Calculated properties

Calculations on ordered Sn0.25Si0.5Ge0.25O2 (Pm, #6) with revTPSS (remark: doubtful: it includes the strain energy of another functional's geometry) yield an enthalpy of formation of -2.1 eV per atom.
Experimentally, Co0.25Ni0.75 (alloy, fcc, Fm-3m) has a saturation moment per atom of 0.876 μB (298 K). Calculations on CoNi3 (I4/mmm) with DFT (PBEsol) yield a magnetization M of 0.9 μB/atom.
Calculations on a neutral hafnium-on-tantalum antisite defect (HfTa) (site 1 of 3) in Hf2ZrTa3N6 (hafnium zirconium tantalum nitride) (P3m1, #156) (relative to the pure elements, supercell of 48 atoms) with r2SCAN+D3(BJ) (remark: doubtful: it includes the strain energy of another functional's geometry) yield a formation energy E_f of -1.2 eV.
Calculations on ordered Sn0.2Si0.8C (R3m, #160) with GFN1-xTB (tight binding) yield a Hill shear modulus of 121.9 GPa, a modulus of elasticity (Hill average) of 303.9 GPa, a C11 of 396.1 GPa and a C12 of 127.8 GPa.
Measurements on bulk ZnS (β, F-43m) find a band gap of 3.6 eV (0 K). Calculations on the (110) surface of zinc-blende ZnS (F-43m) (3.9 Å film) with HSE06@PBE yield a calculated VBM–CBM gap of 3.9 eV.
Calculations on the (001) surface plane of Au (Fm-3m, #225) (12.2 Å slab) with DFT-LDA yield a density of states within about 0.2 eV of the Fermi energy of 0.273 states/eV per atom.
Experimentally, undoped Cs2AgInBr6 (Fm-3m) has an optical gap of 2.36 eV (powder, diffuse reflectance). With HSEsol, we obtain for the neutral indium vacancy (VIn) in cubic double perovskite Cs2AgInBr6 (40 atoms per supercell) (remark: doubtful) a calculated widest DOS gap near the Fermi level E_F of 1.223 eV.
With DFT (PBEsol), we obtain for HfTi2N3 (hafnium titanium nitride) (P-3m1, #164) a density of states within about 0.2 eV of the Fermi energy of 0.354 states/eV per atom.
Calculations on Sb substituting for Ge in rutile GeO2 (P42/mnm) (1 in 8) with PBE+D3(BJ) (remark: doubtful: it includes the strain energy of another functional's geometry) yield a substitutional energy of 1.9 eV.
With PBE+D3(BJ), we obtain for a two-dimensional (2D) nanosheet of ordered W0.5Mo0.5SeTe (Pm, #6) (2 layers thick) (remark: doubtful) an ionization potential of 4.8 eV.
With DFT (PBEsol), we obtain for the neutral hafnium vacancy (VHf) in B1 HfN (N-rich case, periodic cell with 32 atoms) a formation energy E_f of -1.3 eV.
Calculations on the (010) surface plane of ordered AsSbS1.5Te1.5 (C2/m, #12) (4.0 Å slab) with DFT (PBE) yield a specific surface energy of 0.0 J m-2.
Calculations on the neutral aluminum vacancy (VAl) (site 2 of 5) in GaAl5P6 (gallium aluminum phosphide) (Cm, #8) (36 atoms per supercell) with r2SCAN meta-GGA yield an average outward displacement of the defect's nearest neighbors of 0.009 Å and a maximum host-atom displacement of 0.035 Å.
Calculations on Ba3Sr2Ta2Nb2O15 (P3m1, #156) with DFT (PBEsol) yield a calculated VBM–CBM gap of 3.1 eV.
Calculations on the neutral boron vacancy (VB) (site 1 of 5) in GaB5N5P (P3m1, #156) (48 atoms per supercell) with DFT (PBE) yield a maximum host-atom displacement of 0.149 Å.
With DFT (PBE), we obtain for the (110) surface plane of MoGeSi (I4mm, #107) (9.1 Å slab) (remark: doubtful: it includes the strain energy of another functional's geometry) a specific surface energy of 1.9 J m-2.